Calculated properties

According to LDA, MgCd2Zn2O5 [I-4m2, No. 119] has an orientationally averaged effective hole mass (harmonic average) of 0.312 m_0.

At the SCAN level, VPdAu [Pmmm, No. 47] (+2% uniaxial strain parallel to [001]) shows a D(E) averaged from about 0.2 eV below to about 0.2 eV above E_F of 0.700 states/eV per atom.

According to SevenNet-0+D3(BJ) (machine-learned potential), BaAgSbO4 [P-42c, No. 112] has an elastic stiffness constant C11 of 40.13 GPa, an elastic stiffness constant C12 of 29.61 GPa, an elastic stiffness constant C13 of 33.70 GPa, an elastic stiffness constant C33 of 43.74 GPa and an elastic stiffness constant C44 of -10.05 GPa.

According to mBJ, CuMnO2 [P-1] has a largest atomic spin magnetic moment of 3.558 μ_B. In the lab, CuMnO2 (P-1) shows an ordered moment of 3.05 μB (triclinic, magnetically ordered, powder, for Mn, earlier neutron diffraction).

At the GGA-PBEsol level, CsKTl2Se4 [I422] (I422 order with 33% unlike pairs) shows a cell volume per atom of 30.6 A^3/atom.

According to LDA, Zr2PdNiSi4 [Pm, No. 6] (remark: doubtful: it includes the strain energy of another functional's geometry) has a ΔH_f of -0.52 eV per atom.

At the CHGNet 0.3.0+D3(BJ) (machine-learned potential) level, Ga3AlTeSe3 [P3m1, No. 156] (+1.5% (0001) biaxial strain) shows an E_strain of 2.914 meV per atom and an avg. in-plane stress (+ = tension) of 1.016 GPa.

At the r²SCAN level, Y2Ni3MnGe4 [P-4m2] (-2.4% biaxial strain in the (001) plane) shows a lattice constant a of 3.938 Å, a cell length c of 10.30 Å, a mass per unit volume of 7.267 g/cm^3, a mean distance to the closest neighbouring atom of 2.511 Å, a minimum first-shell distance around Y of 3.020 Å and a longest Y bond length in the first coordination shell of 3.306 Å.

At the PET-OMAD-S (machine-learned potential) level, AlSi4Mo5 [P4/mmm] shows a ΔH_f of -0.17 eV per atom.

At the PET-MAD-S 1.6 (machine-learned potential) level, TiPd2Cu4 [C2/m, No. 12] shows a G_VRH of 61.49 GPa, a Hill Young's modulus E_H of 161.4 GPa, a Hill-averaged Poisson ratio of 0.313, a longitudinal wave speed c_L in a polycrystal of 4.926 km s⁻¹, a transverse sound velocity v_t of the polycrystalline aggregate of 2.571 km s⁻¹ and a θ_D^el of 363.0 K.

According to GGA-PBEsol, AgPtAu6 [I4/mmm, No. 139] (in the unit cell of MgPtAu6) has a bulk modulus of 181 GPa.

At the GGA-PBEsol level, ZrScAg8 [C2/m, No. 12] shows a D(E) averaged from about 0.2 eV below to about 0.2 eV above E_F of 0.501 states/eV per atom, a G_VRH of 32.35 GPa, a Hill Young's modulus E_H of 88.41 GPa, a Hill-averaged Poisson ratio of 0.367, a longitudinal wave speed c_L in a polycrystal of 4.031 km s⁻¹ and a transverse sound velocity v_t of the polycrystalline aggregate of 1.849 km s⁻¹.

At the SevenNet-0 (machine-learned potential) level, ZrTa2Al4 [I4/mmm, No. 139] shows a bulk modulus of 130 GPa.

According to r2SCAN+SOC, Hf3B2 [P4/mbm, No. 127] has a ΔH_f of -0.48 eV per atom.

According to vdW-DF, Rb2TiClBr5 [I4mm, No. 107] has a ΔH_f of -1.94 eV per atom.

According to r²SCAN, B6P3AsSb2 [P3m1] has a bulk modulus of 136 GPa.

According to GGA-PBEsol, PbTiSe3 [Pm-3m, No. 221] (remark: doubtful: two programs disagree under PBEsol) has a refractive index at a wavelength of 193 nm of 1.235 and an optical extinction coefficient at a wavelength of 193 nm of 1.364.

At the HSE06 level, NiMgAs [F-43m, No. 216] shows a ΔH_f of -0.50 eV per atom.

At the HSE06 level, Mg2Hg3Zn2Te7 [R3m, No. 160] (-0.75% (10-10) biaxial strain) shows a calculated direct band gap of 0.927 eV.

According to PET-MAD-S 1.6+D3(BJ) (machine-learned potential), AuC6F5 [Cmcm, No. 63] (remark: without LO-TO splitting) has a highest Γ-point phonon frequency of 1609 cm⁻¹.

At the CHGNet 0.3.0 (machine-learned potential) level, Li4CrFe3O8 [P2/m, No. 10] shows a cell volume per atom of 9.4 A^3/atom.

At the r²SCAN level, Ti2WMoCo8 [P3m1, No. 156] (at 6 GPa) shows a D(E) averaged from about 0.4 eV below to about 0.4 eV above E_F of 1.070 states/eV per atom, a spin polarisation near the Fermi level of -30.59 % and a largest atomic spin magnetic moment of 1.598 μ_B.

According to CAM-B3LYP, Ba2BiTaO6 [C2/m] (-1.5% biaxial strain in the (010) plane) has a calculated band gap of 6.47 eV. When Ba2BiTaO6 (R-3) is measured, the band gap is 3.2 eV (film, 40 nm, optical absorption).

At the BEEF-vdW level, Zr2IrCo [R-3m, No. 166] ([110]–[001] shear strain: +0.75%) shows a D(E) averaged from about 0.4 eV below to about 0.4 eV above E_F of 0.717 states/eV per atom and a largest atomic spin magnetic moment of 1.210 μ_B.